Compound & Symmetry & Case & Method & Remark & Result & experimental value \\
\hline
ordered Al$_{0.4}$Ga$_{0.6}$As & Cm, monoclinic & germanium dopant on an aluminum site (site 2 of 2), 1/6 substitution & r2SCAN & - & computed maximum bandgap in the neighbourhood of the Fermi energy 0.656 eV; computed HOMO-LUMO gap 0.000 eV & Al0.4Ga0.6As (alloy, F-43m): band gap 1.92 eV (film, 296 K, band-edge photoluminescence peak energy, composition by AES) \\
NaIO2F2 & Cmcm & Cd substituting for Na, 1 in 4 & WC & - & computed maximum bandgap in the neighbourhood of the Fermi energy 2.688 eV; computed HOMO-LUMO gap 0.000 eV & - \\
B1 PbTe & - & neutral copper interstitial, 32-atom supercell & TPSS & - & computed maximum bandgap in the neighbourhood of the Fermi energy 0.687 eV; computed HOMO-LUMO gap 0.000 eV & undoped PbTe (Fm-3m): band gap 0.31 eV (direct) \\
ordered Ga$_{0.5}$Al$_{0.5}$N & P3m1, trigonal & oxygen dopant on a nitrogen site (next to 4 Al), 25% O-doped & HSE06 & - & computed maximum bandgap in the neighbourhood of the Fermi energy 1.764 eV; computed HOMO-LUMO gap 0.000 eV & - \\
ordered Mg$_{0.5}$Zn$_{0.5}$Te & P3m1, trigonal & - & HSE06@PBE & - & computed maximum bandgap in the neighbourhood of the Fermi energy 2.216 eV; computed HOMO-LUMO gap 2.216 eV & - \\
CuAu-ordered In$_{0.5}$Al$_{0.5}$As & - & neutral aluminum antisite on the indium site, 32-atom supercell & HSE06@PBE & - & computed maximum bandgap in the neighbourhood of the Fermi energy 1.442 eV; computed HOMO-LUMO gap 1.442 eV & - \\
LaIn$_{2}$N$_{3}$ & P$\bar{3}$m1, trigonal & - & HSEsol & - & computed maximum bandgap in the neighbourhood of the Fermi energy 1.242 eV; computed HOMO-LUMO gap 1.242 eV & - \\
In5Al2P6As & Imm2 & Sn substituting for In (site 3 of 5), 10% Sn & PBE & - & computed maximum bandgap in the neighbourhood of the Fermi energy 0.488 eV; computed HOMO-LUMO gap 0.000 eV & - \\
Hf$_{2}$ZrS$_{4}$Se$_{2}$ & C2/m, monoclinic & neutral sulfur antisite on the selenium site, 27-atom supercell & PBE0@PBE & - & computed maximum bandgap in the neighbourhood of the Fermi energy 2.152 eV; computed HOMO-LUMO gap 2.152 eV & - \\
BiSbTe$_{3}$ & - & lead dopant on an antimony site in a sheet, in-plane strain ε$_{xx}$ = ε$_{yy}$ = +3%, 14.3% Pb & LDA & - & computed maximum bandgap in the neighbourhood of the Fermi energy 0.485 eV; computed HOMO-LUMO gap 0.000 eV & - \\
ordered Mg$_{0.5}$Cd$_{0.5}$Cl$_{2}$ & C2/m, monoclinic & - & PBE+D3(BJ) & - & computed maximum bandgap in the neighbourhood of the Fermi energy 3.904 eV; computed HOMO-LUMO gap 3.904 eV & - \\
In3GaO6 & R3 & - & revTPSS & - & computed maximum bandgap in the neighbourhood of the Fermi energy 1.157 eV; computed HOMO-LUMO gap 1.157 eV & - \\
In$_{6}$SbAs$_{2}$P$_{3}$ & P31m, trigonal & lead dopant on an indium site (next to 1 As and 3 P), 16.7% Pb-doped & HSE06 & - & computed maximum bandgap in the neighbourhood of the Fermi energy 0.313 eV; computed HOMO-LUMO gap 0.000 eV & - \\
SiS2-type BeCl$_{2}$ & - & selenium dopant on a chlorine site, 25% Se-doped & PBE & - & computed maximum bandgap in the neighbourhood of the Fermi energy 4.063 eV; computed HOMO-LUMO gap 0.769 eV & - \\
ordered Cd$_{0.5}$Zn$_{0.5}$S & P$\bar{4}$m2, tetragonal & neutral cadmium antisite on the zinc site, 32-atom supercell & HSE06@PBE & - & computed maximum bandgap in the neighbourhood of the Fermi energy 2.412 eV; computed HOMO-LUMO gap 2.412 eV & - \\
ZnSiN2 & Cm & Au substituting for Zn, under +3% of biaxial strain in the (11-20) plane (on the ordered crystal's own axes), 12.5% Au & LDA & - & computed maximum bandgap in the neighbourhood of the Fermi energy 0.537 eV; computed HOMO-LUMO gap 0.000 eV & - \\
HfSiO$_{4}$ & F$\bar{4}$3m, cubic & neutral silicon vacancy, 24-atom supercell & HSE06@PBE & - & computed maximum bandgap in the neighbourhood of the Fermi energy 2.535 eV; computed HOMO-LUMO gap 1.306 eV; total spin moment m$_{s}$ of the cell 4 μ_B; maximum local spin moment 0.701 μ_B & undoped HfSiO4 (amorphous): band gap 6.0 eV \\
AlGa2N3 & Imm2 & neutral Ga vacancy, 30-atom cell & PBE0@PBE & - & computed maximum bandgap in the neighbourhood of the Fermi energy 1.765 eV; computed HOMO-LUMO gap 1.488 eV; total spin moment m$_{s}$ of the cell 3 μ_B; maximum local spin moment 0.233 μ_B & AlGa2N3 (alloy, P63mc): band gap 4.09 eV (film, photoluminescence peak) \\
ZrO$_{2}$ & Pbcn, orthorhombic & - & HSE06@PBE & - & computed maximum bandgap in the neighbourhood of the Fermi energy 6.196 eV; computed HOMO-LUMO gap 6.196 eV & ZrO2 (phase not stated): band gap 5.8 eV \\
SiO$_{2}$ & I4/mcm, tetragonal & germanium dopant on a silicon site, 1/8 substitution & RPBE+D3 & - & computed maximum bandgap in the neighbourhood of the Fermi energy 4.530 eV; computed HOMO-LUMO gap 4.530 eV & undoped SiO2 (phase not stated): band gap 8.6 eV (bulk) \\
InScAlN$_{3}$ & P3m1, trigonal & - & r2SCAN & - & computed maximum bandgap in the neighbourhood of the Fermi energy 2.095 eV; computed HOMO-LUMO gap 2.095 eV & - \\
ordered Ge$_{0.75}$Si$_{0.25}$ & P$\bar{1}$, triclinic & - & HSE03 & - & computed maximum bandgap in the neighbourhood of the Fermi energy 0.870 eV; computed HOMO-LUMO gap 0.870 eV & - \\
In$_{2}$Ga$_{3}$AlN$_{6}$ & P3m1, trigonal & neutral aluminum antisite on the indium site (site 2 of 2), 36-atom supercell & B3LYP & - & computed maximum bandgap in the neighbourhood of the Fermi energy 2.303 eV; computed HOMO-LUMO gap 2.303 eV & - \\
Mo2S2SeTe & P3m1 & - & PBE0 & - & computed maximum bandgap in the neighbourhood of the Fermi energy 1.581 eV; computed HOMO-LUMO gap 1.581 eV & - \\
HfC & P6$_{3}$mc, hexagonal & nitrogen dopant on a carbon site (4-fold site), 1/16 substitution & HSE06 & - & computed maximum bandgap in the neighbourhood of the Fermi energy 1.011 eV; computed HOMO-LUMO gap 0.000 eV & - \\
sodium bismuth fluoride & R$\bar{3}$m & $\mathrm{Zn_{Bi}}$ defect, 1 in every 4 substituted & r2SCAN & - & computed maximum bandgap in the neighbourhood of the Fermi energy 5.234 eV; computed HOMO-LUMO gap 0.000 eV & - \\
ScInN2 & R-3m & neutral Sc vacancy, under +2% of biaxial strain in the (0001) plane ({111} on the underlying cubic axes), 28-atom cell & PBEsol & doubtful: the moment doesn't fit the electron count, so bands are partly filled on this k-mesh & computed maximum bandgap in the neighbourhood of the Fermi energy 1.794 eV; computed HOMO-LUMO gap 0.000 eV & - \\
HfZrSi$_{2}$O$_{8}$ & Cm, monoclinic & vanadium dopant on a silicon site (site 2 of 2), 25% V-doped & r2SCAN+D3(BJ) & - & computed maximum bandgap in the neighbourhood of the Fermi energy 1.515 eV; computed HOMO-LUMO gap 1.168 eV & - \\
ZrHfS2Se2 & P-3m1 & neutral Zr-on-Hf antisite, 24-atom cell & r2SCAN0 & - & computed maximum bandgap in the neighbourhood of the Fermi energy 1.741 eV; computed HOMO-LUMO gap 1.741 eV & - \\
GeSi4 & R-3m & Al substituting for Si (site 2 of 4), 1 in 24 & LDA & doubtful: the k-points may have missed a band edge, or a crossing of bands & computed maximum bandgap in the neighbourhood of the Fermi energy 0.453 eV & Si0.8Ge0.2 (alloy, amorphous): optical gap 1.62 eV (film, hydrogenated (a-Si1-xGex:H), glow discharge) \\
Y3Al2InN6 & P31m & O substituting for N (next to 1 In and 3 Y), 5.56% O & r2SCAN & - & computed maximum bandgap in the neighbourhood of the Fermi energy 1.378 eV; computed HOMO-LUMO gap 0.000 eV & - \\
SiSe$_{2}$ & C2/c, monoclinic & iron dopant on a silicon site, 1/12 substitution & HSE06 & doubtful & computed maximum bandgap in the neighbourhood of the Fermi energy 1.210 eV & undoped SiSe2 (phase not stated): band gap 2.4 eV \\